DFT results

ordered Al0.8Ga0.2 (space group #87) was studied in r²SCAN, where its volume equals 16.1 Å³ per atom.

Within SCAN+rVV10, MgTiZnGa (space group #47) is found to have a volume of 15.7 Å³ per atom.

Ca4N2ClI (space group R-3m) (-2.4% biaxial strain in the (11-20) plane) was studied in r2SCAN+D4, where its volume equals 19.9 Å³ per atom.

ScPt2Si2 (space group #139) was studied in PBEsol, where its volume equals 15.9 Å³ per atom.

Mg4GaSn (space group P4/mmm) was studied in PET-OMAD-S (machine-learned potential), where its volume equals 23.9 Å³ per atom.

Within LDA, In2Al5As6P (space group #160) is found to have a volume of 23.4 Å³ per atom.

Within r²SCAN, Ta2Nb2Au (space group #12) is found to have a volume of 17.9 Å³ per atom.

Within BLYP+D3(BJ), Rb2NaInF6 (space group #87) (biaxially strained by +2.4% in the (110) plane) is found to have a volume of 17.4 Å³ per atom.

Within PET-OMat-S+D3(BJ) (machine-learned potential), Bi2O3 (space group #167) is found to have a volume of 16.1 Å³ per atom. When Bi2O3 (P-421c) is measured, the volume is 16.88 Å³/atom (diffraction).

Within PBEsol, BaSr3Pd (space group #221) is found to have a volume of 44.0 Å³ per atom.

Ti4N3 (space group #65) was studied in r²SCAN, where its volume equals 10.7 Å³ per atom.

Within PET-MAD-S 1.6+D3(BJ) (machine-learned potential), HgGaBr4 (space group #2) (at 1.5 gigapascals) is found to have a volume of 28.6 Å³ per atom.

Within PBEsol, Mn2HfGeN4 (space group #8) (remark: not the ground state) is found to have a volume of 14.5 Å³ per atom.

Within HSE06, CaMgPH (space group #129) is found to have a volume of 17.5 Å³ per atom.

Within LDA, HfTiCN (space group #160) (at 7.5 gigapascals) is found to have a volume of 10.3 Å³ per atom.

Within PET-OMAD-S (machine-learned potential), LaYGaSi (space group F-43m) is found to have a volume of 23.1 Å³ per atom.